crystal	symmetry	system	method	V/N [A^3/atom]	measured
CuGaBr4	C2/m, No. 12	-	PBE+D3(BJ)	25	-
Mn3PtTe4	C2/m	spins ferromagnetic	DFT (PBEsol)	21	-
CaMg2Bi2	P-3m1	-	RPBE	32	volume 29.76 Å³/atom (diffraction)
cubic cesium lead bromide	Pm-3m, No. 221	-	r2SCAN+D3(BJ)	41	volume 40.45 Å³/atom (diffraction)
Mo2S3Te	P3m1, No. 156	-	PBE+D3(BJ)	19	-
YLaSiGeO7	P1	-	DFT (PBEsol)	14	-
zinc-blende HgSe	F-43m	-	BLYP+D3(BJ)	29	volume 28.15 Å³/atom (diffraction)
Ag3Cu2NiSn2	Pmm2, No. 25	-1.5% (001) biaxial strain	DFT (LDA)	15	-
Cs2CuCoF6	Fm-3m, No. 225	-	DFT (PBEsol)	15	-
barium zinc fluoride (BaZnF4)	Cmc21, No. 36	+0.5% uniaxial deformation along [100]	CHGNet 0.3.0 (machine-learned potential)	16	unstrained BaZnF4 (Cmc21): volume 14.85 Å³/atom (295 K, diffraction)
weberite-type Na2MgCrF7	-	-	PBE+U	13	-
MgSnO3	R3m	-	DFT (LDA)	13	-